rigid-ion Morse (force field) gives SrCa5O6 (strontium calcium oxide) (C2/m) an average volume per atom of 14.1 Å3/atom.

r2SCAN meta-GGA gives an Ir-for-Cu substitution (Ir_Cu) in ilmenite-type VCuO3 (R-3) (1 out of 8) a lattice parameter a of 4.954 Å, a c-axis length of 14.00 Å, a ⟨d⟩ from the doped site to its 6 NNs of 2.042 Å and a volumetric strain based on volume per atom of 0.575 %.

HISS gives a sheet of 14H-PbI2 (P3m1) (4 layers) a computed minimum vertical band gap of 3.219 eV. As measured, PbI2 (R-3m) has a band gap of 2.98 eV (film, 1 layer, scanning tunnelling spectroscopy).

MACE-MPA-0 (machine-learned potential) gives ZnCdLa2SbPO2 (I212121) a Hill shear modulus of 29.57 GPa, a Young's modulus (Voigt–Reuss–Hill average) of 78.03 GPa, a highest Γ-point phonon frequency of the simulation cell of 460.3 cm⁻¹, a ΔH_mix relative to La2CdZnSb2O2 (P-4m2) and La2CdZnP2O2 (P-4m2) of 19.30 meV/atom, a ν (Hill average) of 0.319 and a longitudinal wave speed c_L in a polycrystal of 4.173 km/s.

DFT (PBEsol) gives a Mg-for-Ag substitution (Mg_Ag) in intermetallic Ca2Ag (I4/mmm) (1 out of 9) a ΔE_sub of 0.61 eV.

DFT-LDA gives a Sb-for-S substitution (Sb_S) (site 1 of 6) in NbWMoS6 (niobium tungsten molybdenum sulfide) (P3m1) (1 out of 24) (remark: doubtful: it includes the strain energy of another functional's geometry) a ΔE_sub of 2.09 eV.

PET-OMat-S (machine-learned potential) predicts that intermetallic Hf2CuZn6 (P-3m1) has a bulk elastic modulus of 102 GPa.

HSE06 hybrid DFT gives MgZr3Co2 (P4/mmm) a magnetization M of 0.47 Bohr magnetons per atom.